Calculated properties

| crystal | space group | system | functional | remark | result | measured |
|---|---|---|---|---|---|---|
| OsO4 | I-42m, #121 | under 2 GPa | PET-OMat-S+D3(BJ) (machine-learned potential) | - | atomic volume 14.7 A^3/atom | OsO4 (C2) at ambient pressure: volume = 16.43 Å³/atom (diffraction) |
| ordered In0.5Sc0.5N | P-3m1, #164 | - | DFT-HSE06 | - | calculated direct gap E_g,dir 2.094 eV | - |
| SrVSb2 | R-3m, #166 | - | DFT-PBEsol | - | atomic volume 26.4 A^3/atom | - |
| NbMnFeGa | P-43m, #215 | lattice fixed to that of VMnFeGa | PBEsol+DMFT | doubtful: a control may not isolate what it is meant to, or may not be quite as described | maximum long-time d-shell magnetic moment in the paramagnetic phase 0.865 μB; highest instantaneous on-site magnetic moment of the d electrons 2.094 μB; mass enhancement m*/m 1.700 | - |
| NaCl | R3m | - | MACE-MPA-0 (machine-learned potential) | - | atomic volume 31.0 A^3/atom | NaCl (Fm-3m): volume = 21.99 Å³/atom (293 K, diffraction) |
| beta-Pu2O3 | - | uniaxial strain ∥ [11-20]: +1.2% | DFT-HSE06 | - | magnetic moment 2.00 μ_B/atom | - |
| Ce2ZrO6 | P-3m1 | - | DFT-PBEsol | - | atomic volume 12.3 A^3/atom | - |
| Ti3Si5C8 | P3m1, #156 | (11-20)-plane biaxial strain: -1% | DFT-PBEsol | - | strain energy 3.176 meV/atom; average in-plane stress (tensile positive) -4.101 GPa | - |
| MgCd2Hg2Te5 | Imm2, #44 | (001)-plane biaxial strain: +1.5% | optB88-vdW | - | calculated bandgap 0.30 eV | - |
| MoAs2 | C2/m, #12 | (010)-plane biaxial strain: +1% | DFT-r2SCAN | - | a 9.163 Å; b lattice parameter 3.305 Å; lattice constant c 7.822 Å; density ρ 7.906 g/cm^3; average nearest-neighbor distance 2.558 Å; distance from molybdenum to the closest atom in its first coordination shell 2.587 Å | MoAs2 (monoclinic, C2/m): a = 9.064, c = 7.718 Å (single crystal, X-ray diffraction, on the paper's own axes) |
| Y3P2Bi | P-3m1, #164 | under 2 GPa | DFT-r2SCAN | - | atomic volume 24.8 A^3/atom | - |
| CsBrCl2 | P63/mmc | - | DFT-HSE06 | doubtful | hole effective mass (harmonic mean over directions) 2.475 m0 | - |